First-principles data

According to r2SCAN+U, CaMnO2 (space group Pmmn) has a calcium phonon band centre of 254 cm⁻¹, a manganese phonon band centre of 170 cm⁻¹ and an oxygen phonon band centre of 350 cm⁻¹.
According to DFT (r2SCAN), TlAlF4 (space group C2/c) has a thallium phonon band centre of 47 cm⁻¹, an aluminum phonon band centre of 451 cm⁻¹ and a fluorine phonon band centre of 314 cm⁻¹.
According to DFT (r2SCAN), Mn2PrSi2 (space group I4/mmm, no. 139) has a praseodymium phonon band centre of 113 cm⁻¹, a manganese phonon band centre of 180 cm⁻¹ and a silicon phonon band centre of 281 cm⁻¹.
According to DFT (r2SCAN), O8SrTe3 (space group P42/m, no. 84) has a strontium phonon band centre of 123 cm⁻¹, a tellurium phonon band centre of 206 cm⁻¹ and an oxygen phonon band centre of 433 cm⁻¹.
According to DFT (r2SCAN), NaBa3IrO6 (space group R-3c) has a sodium phonon band centre of 211 cm⁻¹, a barium phonon band centre of 106 cm⁻¹, an iridium phonon band centre of 187 cm⁻¹ and an oxygen phonon band centre of 362 cm⁻¹.
At the DFT (r2SCAN) level, Cu2HgS2Se2Sn (space group C2, no. 5) shows a mean phonon frequency of 152 cm⁻¹, a T_D derived from the average phonon frequency of 292 K, a maximum phonon gap width Δω_max of 32 cm⁻¹, a zero-point energy (ZPE) of 28.3 meV/atom and an isochoric specific heat capacity (298 K) of 0.282 J g⁻¹ K⁻¹.
At the r2SCAN+U level, CrCsO7V2 (space group P2/c, no. 13) shows a cesium phonon band centre of 71 cm⁻¹, a chromium phonon band centre of 308 cm⁻¹, a vanadium phonon band centre of 362 cm⁻¹ and an oxygen phonon band centre of 458 cm⁻¹.
At the r2SCAN+U level, rutile F2Ni (space group P42/mnm, no. 136) shows a nickel phonon band centre of 239 cm⁻¹ and a fluorine phonon band centre of 319 cm⁻¹.
At the DFT (r2SCAN) level, O6Se2Y (space group P21/c, no. 14) shows a mean phonon frequency of 353 cm⁻¹, a T_D derived from the average phonon frequency of 677 K, a maximum phonon gap width Δω_max of 143 cm⁻¹, a zero-point energy (ZPE) of 65.6 meV/atom and an isochoric specific heat capacity (298 K) of 0.501 J g⁻¹ K⁻¹.
According to r2SCAN+U, orthorhombic DyMnO3 has a dysprosium phonon band centre of 133 cm⁻¹, a manganese phonon band centre of 292 cm⁻¹ and an oxygen phonon band centre of 419 cm⁻¹.
At the DFT (r2SCAN) level, γ-N4Sn3 shows a tin phonon band centre of 191 cm⁻¹ and a nitrogen phonon band centre of 530 cm⁻¹.
At the DFT (r2SCAN) level, InN4PZn2 (space group Pmn21, no. 31) shows a zinc phonon band centre of 188 cm⁻¹, an indium phonon band centre of 162 cm⁻¹, a phosphorus phonon band centre of 550 cm⁻¹ and a nitrogen phonon band centre of 599 cm⁻¹.
According to DFT (r2SCAN), β-O3Te has a tellurium phonon band centre of 259 cm⁻¹ and an oxygen phonon band centre of 473 cm⁻¹.
At the DFT (r2SCAN) level, AsLaO3 (space group P21/c, no. 14) shows a lanthanum phonon band centre of 131 cm⁻¹, an arsenic phonon band centre of 256 cm⁻¹ and an oxygen phonon band centre of 395 cm⁻¹.
At the DFT (r2SCAN) level, Na2U2SiO8F2 (space group I41/amd) shows a sodium phonon band centre of 143 cm⁻¹, a uranium phonon band centre of 153 cm⁻¹, a silicon phonon band centre of 590 cm⁻¹, an oxygen phonon band centre of 436 cm⁻¹ and a fluorine phonon band centre of 249 cm⁻¹.
According to DFT (r2SCAN), AgCrMnS4 (space group Imma, no. 74) has a silver phonon band centre of 96 cm⁻¹, a manganese phonon band centre of 215 cm⁻¹, a chromium phonon band centre of 229 cm⁻¹ and a sulfur phonon band centre of 260 cm⁻¹.
At the r2SCAN+rVV10 level, AgCuPSe4 (space group I-4) shows a silver phonon band centre of 82 cm⁻¹, a copper phonon band centre of 137 cm⁻¹, a phosphorus phonon band centre of 340 cm⁻¹ and a selenium phonon band centre of 140 cm⁻¹.
According to DFT (r2SCAN), MgS3Zn2 (space group Imm2, no. 44) has a magnesium phonon band centre of 267 cm⁻¹, a zinc phonon band centre of 147 cm⁻¹ and a sulfur phonon band centre of 263 cm⁻¹.
At the DFT (r2SCAN) level, AgCuHgSe4Si (space group I-4, no. 82) shows a mean phonon frequency of 149 cm⁻¹, a T_D derived from the average phonon frequency of 286 K, a maximum phonon gap width Δω_max of 156 cm⁻¹, a zero-point energy (ZPE) of 27.7 meV/atom and an isochoric specific heat capacity (298 K) of 0.262 J g⁻¹ K⁻¹.
According to DFT (r2SCAN), LaN3Zn3 (space group P63/mmc, no. 194) has a lanthanum phonon band centre of 141 cm⁻¹, a zinc phonon band centre of 158 cm⁻¹ and a nitrogen phonon band centre of 427 cm⁻¹.
At the DFT (r2SCAN) level, B-Gd2O3 shows a gadolinium phonon band centre of 139 cm⁻¹ and an oxygen phonon band centre of 377 cm⁻¹.
At the DFT (r2SCAN) level, F2KNO (space group Pnma, no. 62) shows a potassium phonon band centre of 133 cm⁻¹, a nitrogen phonon band centre of 634 cm⁻¹, an oxygen phonon band centre of 487 cm⁻¹ and a fluorine phonon band centre of 191 cm⁻¹.
According to r2SCAN+U, stibivanite-2O (O5Sb2V) has a vanadium phonon band centre of 356 cm⁻¹, an antimony phonon band centre of 159 cm⁻¹ and an oxygen phonon band centre of 430 cm⁻¹.
According to DFT (r2SCAN), K2MgMo2O8·2H2O (space group P-1) has a potassium phonon band centre of 130 cm⁻¹, a magnesium phonon band centre of 299 cm⁻¹, a molybdenum phonon band centre of 292 cm⁻¹, an oxygen phonon band centre of 423 cm⁻¹ and a hydrogen phonon band centre of 1684 cm⁻¹.
According to DFT (r2SCAN), CaGa2S4 (space group Fddd, no. 70) has a calcium phonon band centre of 139 cm⁻¹, a gallium phonon band centre of 186 cm⁻¹ and a sulfur phonon band centre of 252 cm⁻¹.
According to r2SCAN+rVV10, Sb2SeTe2 (space group R3m, no. 160) has an antimony phonon band centre of 87 cm⁻¹, a tellurium phonon band centre of 92 cm⁻¹ and a selenium phonon band centre of 101 cm⁻¹.
According to DFT (r2SCAN), O5SSn (space group C2/c, no. 15) has a tin phonon band centre of 196 cm⁻¹, a sulfur phonon band centre of 693 cm⁻¹ and an oxygen phonon band centre of 506 cm⁻¹.
At the r2SCAN+rVV10 level, AgAlSeTe (space group I212121, no. 24) shows a silver phonon band centre of 74 cm⁻¹, an aluminum phonon band centre of 296 cm⁻¹, a tellurium phonon band centre of 113 cm⁻¹ and a selenium phonon band centre of 145 cm⁻¹.
At the DFT (r2SCAN) level, Cr4CuGeS8 (space group F-43m, no. 216) shows a copper phonon band centre of 125 cm⁻¹, a chromium phonon band centre of 235 cm⁻¹, a germanium phonon band centre of 171 cm⁻¹ and a sulfur phonon band centre of 266 cm⁻¹.
According to DFT (r2SCAN), B14Cl2Li10O25 (space group F23, no. 196) has a lithium phonon band centre of 345 cm⁻¹, a boron phonon band centre of 875 cm⁻¹, an oxygen phonon band centre of 596 cm⁻¹ and a chlorine phonon band centre of 159 cm⁻¹.
According to DFT (r2SCAN), Cu2S4SnZn (space group P-42m, no. 111) has a mean phonon frequency of 198 cm⁻¹, a T_D derived from the average phonon frequency of 379 K, a maximum phonon gap width Δω_max of 69 cm⁻¹, a zero-point energy (ZPE) of 36.8 meV/atom and an isochoric specific heat capacity (298 K) of 0.414 J g⁻¹ K⁻¹. Measurements on Cu2S4SnZn (I-4) find a Debye temperature of 294 K (polycrystal, calorimetric, relaxation calorimetry).
At the r2SCAN+U level, CaO4V2 (space group P21/c, no. 14) shows a calcium phonon band centre of 240 cm⁻¹, a vanadium phonon band centre of 293 cm⁻¹ and an oxygen phonon band centre of 442 cm⁻¹.